DFT results

| crystal | space group | case | theory | atomic volume [A^3/atom] | expt. |
|---|---|---|---|---|---|
| L12 Ni₃Co | - | (001) in-plane biaxial strain of +2.4% | SOGGA | 10.5 | - |
| LaCoAl₅ | P4/mmm | - | PET-OMat-S (machine-learned potential) | 18.7 | - |
| delta-tungsten mononitride | - | (101̄0) in-plane biaxial strain of +1% | r2SCAN | 10.3 | unstrained WN (P-6m2): volume 10.23 Å³/atom (diffraction) |
| MgCu₂Ga | Fm3̄m | - | PBEsol | 13.7 | - |
| ordered GaP₀.₈Sb₀.₂ | Imm2 | - | HSE06 | 21.9 | - |
| Ni₂CuIn | P4/mmm | - | PET-OMAD-S (machine-learned potential) | 12.8 | - |
| ScZrGe4 | F-43m | - | HSE06 | 18.6 | - |
| InB₃N₃As | P3m1 | - | PBEsol | 12.1 | - |
| CdAsP | I212121 | - | SevenNet-l3i5 (machine-learned potential) | 24.7 | - |
| SrHgSi | P63/mmc | +0.8% uniaxial strain along [0001] | r2SCAN | 26.3 | - |
| BaMgCu₂ | R3̄m | - | r2SCAN | 24.8 | - |
| Rb₂PtSe₂ | Immm | (100) in-plane biaxial strain of +2.4% | HSE06 | 31.0 | - |
| K₂BaSnI₆ | R3 | - | r2SCAN | 49.2 | - |
| Sc4Se3SCl4 | Fmm2 | +1% biaxial strain in the (001) plane | SevenNet-l3i5+D3(BJ) (machine-learned potential) | 24.0 | - |
| RbNa₄CuO₂Se | P4/mmm | - | r²SCAN+D3(BJ) | 21.3 | - |
| AlB₃N₄ | P4̄3m | at a pressure of 4 GPa | r2SCAN | 6.9 | - |
| Fr3CsPt2H4 | Amm2 | - | MS2 | 26.4 | - |
| ordered Sn₀.₅Ge₀.₅Se₂ | C2/m | (100) in-plane biaxial strain of -0.75% | r²SCAN+D3(BJ) | 24.4 | - |
| HgSe | P42/mnm | - | r2SCAN | 31.1 | HgSe (F-43m): volume 27.98 Å³/atom (diffraction) |
| scheelite-type barium molybdate | - | - | r2SCAN | 16.7 | volume 16.67 Å³/atom (298 K, diffraction) |
| Ru3NiSi2 | P-4m2 | - | r2SCAN | 14.0 | - |
| aluminum monotelluride | R3m | - | PET-MAD-S 1.6+D3(BJ) (machine-learned potential) | 31.3 | - |
| TaNi2Ga | Fm-3m | - | HSE12s | 12.9 | volume 13.05 Å³/atom (diffraction) |
| zirconium mononitride | R3m | - | HSE06 | 12.1 | ZrN (Fm-3m): volume 11.99 Å³/atom (diffraction) |
| SnNbGe₂ | Pmc2₁ | - | PBEsol | 19.1 | - |
| Pd₆In₃Mg₂Ga | Cmmm | - | PBEsol | 16.1 | - |
| TlCdInI₆ | P312 | - | MACE-MPA-0 (machine-learned potential) | 45.0 | - |
| BaTiP₂S₈ | P3̄ | (0001) in-plane biaxial strain of +4.5% | r2SCAN | 23.6 | - |
| InGa₂Sb₃ | I4̄m2 | - | revTPSS | 30.8 | - |
| PdPtNi₂GeSi | P4mm | uniaxial [110] strain of -0.8% | HSE06 | 12.9 | - |
| InCu₂Bi | Pmmn | - | r2SCAN | 19.8 | - |
| GaAl₂NP₂ | P3m1 | - | r2SCAN | 16.9 | - |